With revTPSS, we obtain for Sr2CaAl3 (P4/mmm) a DOS near E_F (about ±0.2 eV) of 0.572 states/eV per atom.

Calculations on Mg2Sc2Ni (I4/mmm, no. 139) (-2% equibiaxial strain in (001)) with OFR2 yield a DOS near E_F (about ±0.2 eV) of 0.549 states/eV per atom and an average in-plane stress (tensile positive) of -1.300 GPa.

Calculations on BaCuGe2 (R-3m, no. 166) (fixed BaPdGe2 cell) with r²SCAN (remark: doubtful: the average over energy may be far from the value at the Fermi level itself, and can even change the other way) yield a DOS near E_F (about ±0.2 eV) of 0.458 states/eV per atom.

Calculations on Heusler NbNi2Ga (Fm-3m) with r²SCAN yield a DOS near E_F (about ±0.2 eV) of 0.568 states/eV per atom, an average band velocity magnitude at E_F of 3.500 10⁵ m/s, an orientationally averaged unscreened plasma frequency of 3.924 eV and a product of resistivity and electron mean free path, averaged over directions of 12.67 10⁻¹⁶ Ω m².

With LDA, we obtain for SrAg2Zn2 (I4/mmm) a DOS near E_F (about ±0.2 eV) of 0.444 states/eV per atom.

Experiment gives VPd3 (I4/mmm) a shear modulus of 75.5 GPa (ultrasonic sound velocities at 10 MHz). Calculations on L12 VPd3 with PBEsol yield a DOS near E_F (about ±0.2 eV) of 1.143 states/eV per atom, an average band velocity magnitude at E_F of 2.231 10⁵ m/s, a spin polarization near the Fermi level of 89.91 %, a G_VRH of 98.20 GPa, a Young's modulus E in the Hill approximation of 255.2 GPa and an elastic stiffness coefficient c11 of 301.0 GPa.

Calculations on CuTaAl6 (P4/mmm, no. 123) with HISS yield a DOS near E_F (about ±0.2 eV) of 0.388 states/eV per atom.

Calculations on Au2In3Ag (P-4m2, no. 115) with PBEsol yield a DOS near E_F (about ±0.2 eV) of 0.363 states/eV per atom, an orientationally averaged unscreened plasma frequency of 7.201 eV, an ω_p (basal plane) of 7.360 eV, a Drude plasma frequency for light polarized along c of 6.873 eV, a product of resistivity and electron mean free path, averaged over directions of 10.93 10⁻¹⁶ Ω m² and a ρ_0λ within the basal plane of 10.57 10⁻¹⁶ Ω m².

With LDA, we obtain for TiRuIrGa (F-43m, no. 216) a DOS near E_F (about ±0.2 eV) of 0.111 states/eV per atom, a G_VRH of 129.1 GPa, a Young's modulus E in the Hill approximation of 333.8 GPa, an elastic stiffness coefficient c11 of 430.1 GPa, an elastic stiffness coefficient c12 of 188.2 GPa and an elastic stiffness coefficient c44 of 134.8 GPa.

Calculations on BaSbAs (Amm2, no. 38) with r²SCAN+SOC (remark: doubtful) yield a DOS near E_F (about ±0.2 eV) of 0.265 states/eV per atom.

Calculations on Pt3B (P6322, no. 182) with OFR2 yield a DOS near E_F (about ±0.2 eV) of 0.361 states/eV per atom.

With HSE06, we obtain for Zr6PdSi2 (P-62m) a DOS near E_F (about ±0.2 eV) of 0.712 states/eV per atom.